Simulation summary

| crystal | space group | system | theory | remark | volume [Å³ per atom] | expt. |
|---|---|---|---|---|---|---|
| MoNi2 | Fd-3m | - | DFT-LDA | - | 12 | - |
| trigonal AlAs₃Ga₂ | P3m1, trigonal | - | HSE | - | 23 | - |
| rhombohedral LaNSc₂ | R3̄m, rhombohedral | - | r²SCAN | - | 21 | - |
| trigonal TiV₅ | P3̄m1, trigonal | - | BEEF-vdW | - | 14 | - |
| orthorhombic NiSi₂Y₂Zn | Pmm2, orthorhombic | at 5 GPa | GGA-PBEsol | doubtful: it relaxed to a cell whose proportions differ from the given one's by over 8% | 17 | - |
| tetragonal AlCo₂Zr | I4/mmm, tetragonal | - | r²SCAN | - | 14 | - |
| hexagonal cadmium sulfide | P6₃mc, hexagonal | at 3 GPa | SevenNet-l3i5 (machine-learned potential) | - | 25 | CdS (F-43m) at ambient pressure: volume 24.81 Å³/atom (diffraction) |
| cubic Nb₆NiRh | Pm3̄, cubic | - | DFT-LDA | - | 16 | - |
| trigonal AlPSi | P3m1, trigonal | - | MS2 | - | 20 | - |
| orthorhombic Cl₇RbSc₂ | Cmmm, orthorhombic | - | PET-OMat-S (machine-learned potential) | - | 27 | - |
| InPSSe3 | P1 | - | r²SCAN | - | 28 | - |
| rhombohedral strontium carbonate | R3m, rhombohedral | +2% uniaxial deformation along [11̄00] | MACE-MPA-0 (machine-learned potential) | - | 14 | unstrained SrCO3 (Pnma): volume 12.76 Å³/atom (diffraction) |
| trigonal FNa₂O₂Rh | P3̄m1, trigonal | - | SOGGA11 | - | 12 | - |
| ZrCoBi | F-43m | - | AM05 | - | 19 | - |
| tetragonal AsMg₄P₂Rb | P4/mmm, tetragonal | +3.6% uniaxial deformation along [100] | PET-OMat-S+D3(BJ) (machine-learned potential) | - | 24 | - |
| tetragonal cobalt distannide | I4/mcm, tetragonal | - | r²SCAN | - | 18 | volume 18.42 Å³/atom (diffraction) |